First-principles data

* Ti3Ru2PtFe3Al3 (Imm2, #44): vdW-DF-cx calculated energy gap 0.00 eV
* Sr2MgSe3 (Immm, #71): DFT-PBEsol calculated energy gap 2.12 eV
* CaMg2Ag2 (I4/mmm, #139), biaxially strained by -1% in the (100) plane: DFT-HSE06 calculated energy gap 0.00 eV
* CdHgTe2 (P3m1, #156): rev-vdW-DF2 calculated energy gap 0.00 eV
* CaSiTeO6 (P-6c2, #188), uniaxial strain ∥ [0001]: +4.5%: AM05 calculated energy gap 3.43 eV
* Mg6Hf2ZrIn3 (C2/m, #12), at 6 GPa: DFT-PBEsol calculated energy gap 0.00 eV
* ScAl5N6 (P-4m2, #115), biaxially strained by -0.8% in the (110) plane: DFT-HSE06 calculated energy gap 3.83 eV
* Au3SnBi2 (I4/mmm, #139): OFR2 calculated energy gap 0.00 eV
* Ti3Cu4 (I4/mmm, #139), biaxially strained by +2% in the (001) plane: DFT-HSE06 calculated energy gap 0.00 eV
* CrRh2 (Immm, #71): DFT-PBEsol (remark: not the ground state; doubtful) calculated energy gap 0.00 eV
* HgSnSe (Cmme, #67), biaxially strained by -1% in the (001) plane: DFT-HSE06 calculated energy gap 0.00 eV
* AlB3P2As2 (P3m1), +2% biaxial strain in the (0001) plane, other dimensions held: DFT (LDA) calculated energy gap 0.00 eV
* Y2W2S9 (P-1, #2): HISS calculated energy gap 1.32 eV
* K2Pb2S3 (C2/m, #12): GW (G0W0@r2SCAN) calculated energy gap 2.14 eV
* FeRu3Ga12 (Amm2, #38), biaxially strained by +2.4% in the (001) plane: GW (G0W0@r2SCAN) calculated energy gap 0.49 eV
* BaRhO6I (P312): DFT-PBEsol calculated energy gap 1.31 eV
* InAl3As4 (P-43m, #215): DD-r2SCANH calculated energy gap 2.30 eV
* Ca4PBr5 (C2/m, #12): DFT (LDA) calculated energy gap 1.90 eV
* Cd2Zn3S2Te3 (R3m, #160), at 1 GPa: N12 calculated energy gap 0.27 eV
* antifluorite dimagnesium silicide, biaxially strained by +1% in the (111) plane: DFT-PBEsol (remark: doubtful: the gap is so narrow that the bands may be crossed or inverted) calculated energy gap 0.06 eV; vs experimental value: unstrained Mg2Si (cubic, Fm-3m): band gap 0.77 eV
* RhCu2In (P4/mmm, #123), +2.4% uniaxial deformation along [001], cell otherwise fixed: DFT-r2SCAN calculated energy gap 0.00 eV
* Pb3Ge5 (Pmm2, #25): DFT-r2SCAN calculated energy gap 0.00 eV
* MgTlO6Br (P312, #149), same cell size and shape as MgTlO6I: DFT-HSE06 (remark: doubtful) calculated energy gap 0.79 eV
* SrAg2Se2 (P-3m1, #164): GW (G0W0@r2SCAN) calculated energy gap 1.53 eV
* CrCo2 (Immm, #71): DFT-HSE06 (remark: doubtful: the cell isn't fully relaxed) calculated energy gap 0.00 eV
* PdAu (P-3m1): DFT-HSE06 calculated energy gap 0.00 eV
* RbAlSe2 (I4/mcm, #140): DFT-HSE06 calculated energy gap 3.98 eV
* HfZrCSe (P-6m2): vdW-DF-C09 calculated energy gap 0.00 eV
* příbramite (copper antimony diselenide) (Pnma, #62): DFT-HSE06 calculated energy gap 1.23 eV; vs experimental value: band gap 1.04 eV (powder, diffuse reflectance)
* Ge3C4 (R3m, #160): DFT-HSE06 calculated energy gap 0.00 eV
* Ba4Se2BrCl3 (Cm, #8): evGW0@r2SCAN calculated energy gap 5.16 eV
* Ga4CN2O (I-42m): BEEF-vdW calculated energy gap 1.42 eV